DFT results

We ran revTPSS on TiNi3 [I4/mmm] and found that its density of states N(E) averaged over approximately E_F ± 0.2 eV is 0.784 states/eV per atom and its mean magnitude of the group velocity on the Fermi surface is 2.233 10⁵ m/s.

We ran vdW-DF2 on As2GaIn4Sb3 [No. 119] and found that its ΔE_f is -0.1 eV/atom.

When rock-salt SrO [Fm-3m] is calculated with DFT (PBEsol), the ν_VRH is 0.238, the longitudinal wave velocity of the polycrystalline aggregate is 5.825 km s⁻¹, the polycrystalline transverse sound velocity is 3.415 km s⁻¹ and the Θ_D (elastic) is 440.0 K. In experiments on it, the Poisson's ratio is 0.212 (300 K, Hill average of single-crystal elastic constants), the longitudinal speed of sound is 5.761 km/s (240 K, Hill average of single-crystal elastic constants), the transverse speed of sound is 3.423 km/s (rock salt, single crystal, 298 K, Hill average from single-crystal constants, ultrasonic pulse) and the Debye temperature is 446 K (rock salt, calorimetric, from very high temperature heat capacity).

We ran HSE12s on Cr3Hf2Ta3C8 [P2/m] and found that its magnetization M is 0.5 μB/atom.

When Co3Fe3Ni [No. 42] is calculated with DFT (PBEsol), the magnetization M is 1.9 μB/atom.

When BiO6Pb2Sc [No. 148] (+1.5% [0001] uniaxial strain, lateral dimensions fixed) is calculated with SevenNet-l3i5+D3(BJ) (machine-learned potential), the strain energy is 1.581 meV per atom and the uniaxial tensile stress (negative in compression) is 2.301 GPa.

When wadsleyite (Mg2SiO4) [Imma] (+1.2% biaxial strain in the (001) plane) is calculated with MS-PBEl, the calculated bandgap is 5.3 eV. Measurements on unstrained Mg2SiO4 (forsterite, Pnma) find a band gap of 8.7 eV (300 K, normal-incidence specular reflectance).

When Cd4MnRh2 [No. 123] is calculated with HSE06 hybrid DFT, the density of states N(E) averaged over approximately E_F ± 0.4 eV is 0.341 states/eV per atom and the largest atomic spin magnetic moment is 4.548 μB.

When As3BiGa3In [No. 160] is calculated with DFT (PBEsol), the cell volume per atom is 26 Å3/atom.

When BaBiO3 [Pm-3m] is calculated with DFT-LDA, the cell volume per atom is 16 Å3/atom. In the lab, BaBiO3 (C2/m) shows a volume of 16.42 Å³/atom (diffraction).

We ran MACE-MPA-0 (machine-learned potential) on PtCu2Al3 [P-3m1] and found that its cell volume per atom is 14 Å3/atom.

When AgH3K [No. 139] is calculated with DFT-LDA (remark: doubtful: the gap is so narrow that the bands may be inverted), the hole eff. mass (directional harmonic avg.) is 0.174 m_e.

When Ni2Si4TiV [No. 123] (ordered P4/mmm structure with 33% unlike-atom pairs) is calculated with r2SCAN meta-GGA, the magnetization M is 0.1 μB/atom.

When CCaSc2Sn [No. 123] is calculated with HSE06 hybrid DFT (remark: doubtful: it includes the strain energy of another functional's geometry), the ΔE_f is -0.7 eV/atom.

When InLi2Ni [No. 216] (at the lattice parameters of Li2PtIn) is calculated with DFT (PBEsol), the mean nearest-neighbour distance is 2.724 angstrom and the mean distance between the nickel site and the 8 closest atoms is 2.724 angstrom.

We ran rev-vdW-DF2 on Se (elemental selenium) [No. 20] (-3% [010] uniaxial strain, lateral dimensions fixed) and found that its CBM effective mass is 0.82 m_e.

When CdMgS4Zn2 [No. 160] is calculated with r2SCAN meta-GGA, the cell volume per atom is 22 Å3/atom.

When TaCo2 [Fd-3m] (-3% uniaxial strain along [111]) is calculated with r2SCAN meta-GGA, the density of states N(E) averaged over approximately E_F ± 0.2 eV is 0.910 states/eV per atom, the spin polarization P close to the Fermi level is 8.54 % and the largest atomic spin magnetic moment is 1.450 μB.

We ran DFT-LDA on monoclinic hafnium dioxide [No. 14] and found that its CBM effective mass is 1.24 m_e.

We ran DFT (PBEsol) on Co2NiPt2 [No. 160] and found that its magnetization M is 1.0 μB/atom.

We ran HSE06 hybrid DFT on C4CsCu2K [No. 123] (biaxially strained by +1% in the (001) plane) and found that its unit-cell edge length a is 4.685 angstrom, its c lattice constant is 19.82 angstrom, its ρ_calc is 2.651 g/cm³, its mean nearest-neighbour distance is 1.928 angstrom, its smallest first-neighbour distance of cesium is 3.369 angstrom and its longest Cs bond length in the first coordination shell is 3.371 angstrom.

When CoNi [No. 221] is calculated with AM05, the density of states N(E) averaged over approximately E_F ± 0.2 eV is 1.843 states/eV per atom, the mean magnitude of the group velocity on the Fermi surface is 2.136 10⁵ m/s, the spin polarization P close to the Fermi level is -80.15 % and the largest atomic spin magnetic moment is 1.658 μB. Measurements on CoNi (Fm-3m) find an ordered moment of 1.8 μB (for Co, neutron diffraction).

We ran sX-LDA on BaClTe [No. 12] and found that its calculated smallest valence-to-conduction band gap at the same k-point is 2.025 eV.

When CuAl2NSe2 [I-4m2] is calculated with HSE06 hybrid DFT (remark: doubtful: it includes the strain energy of another functional's geometry), the ΔE_f is -0.8 eV/atom.

We ran HSE06 hybrid DFT on B2PbSe4 [No. 97] and found that its CBM effective mass is 0.35 m_e.

When Ba2SnIn [Cm] (-4.5% uniaxial strain along [100], other dimensions held) is calculated with PET-MAD-S 1.6 (machine-learned potential), the strain energy is 12.24 meV per atom and the uniaxial tensile stress (negative in compression) is -2.002 GPa.

When NaBiTi2O6 (NBT) [No. 146] (biaxially strained by +1.2% in the (0001) plane) is calculated with DFT (PBEsol) (remark: doubtful), the hole eff. mass (directional harmonic avg.) is 2.213 m_e.

When PbC2O4 [C2/c] (-0.8% biaxial strain in the (010) plane) is calculated with rev-vdW-DF2, the hole eff. mass (directional harmonic avg.) is 1.661 m_e, the strain energy is 0.455 meV per atom and the average of the two in-plane principal stresses (tension taken as positive) is -0.497 GPa.

When Co2Ir3W [No. 12] (-0.75% strain applied along the [001] axis) is calculated with DFT (PBEsol), the cell volume per atom is 13 Å3/atom.

When Co3Mo2Si [No. 194] is calculated with SOGGA, the cell volume per atom is 12 Å3/atom.

We ran MACE-MPA-0 (machine-learned potential) on N2O7Si [No. 176] and found that its cell volume per atom is 10 Å3/atom.

We ran GW (G0W0 from r²SCAN) on Rb2AsGeH [P21/m] and found that its calculated smallest valence-to-conduction band gap at the same k-point is 1.335 eV.